DFT results

formula  symmetry  system  functional  remark  result  measured
ScAuO2  P63/mmc  lattice parameters set to ScAgO2 values  PBEsol  doubtful  Au-site bond length averaged over the 2 nearest neighbours 2.046 angstrom  -
GaBAs2  R3m  -  PBEsol  -  incompressibility 93 GPa  -
potassium tantalate  Pm-3m  -  PBE  -  average volume per atom 13.0 Å3/atom  volume = 12.69 Å³/atom (298 K, diffraction)
GaAlO3  R3m  biaxial ε∥ = -1%, (0001) plane  PBE+D3(BJ)  doubtful  hole effective mass (harmonic mean over directions) 1.415 m0  -
CoCuAg2  Fm-3m  -  PET-OMat-S (machine-learned potential)  -  elastic stiffness coefficient c11 106.9 GPa; elastic stiffness coefficient c12 109.2 GPa; elastic stiffness coefficient c44 71.54 GPa  -
half-Heusler VCoSn  F-43m  -  PBEsol  -  GH 60.55 GPa; E_VRH 161.9 GPa; elastic stiffness coefficient c11 283.6 GPa; elastic stiffness coefficient c12 106.7 GPa; elastic stiffness coefficient c44 46.78 GPa  -
B2 WMo  -  -  PBEsol  -  lattice constant a 3.141 angstrom; volumetric mass density 14.99 g/cm3; nearest-neighbor distance averaged over all atoms 2.720 angstrom  -
TiTa2NbC4  I-4m2  -  PBEsol  -  density of electronic states g(E) within roughly 0.2 eV on either side of the Fermi level 0.315 states/eV per atom; GH 227.6 GPa; E_VRH 552.4 GPa; elastic stiffness coefficient c11 723.6 GPa; elastic stiffness coefficient c12 121.1 GPa; elastic stiffness coefficient c13 123.0 GPa  -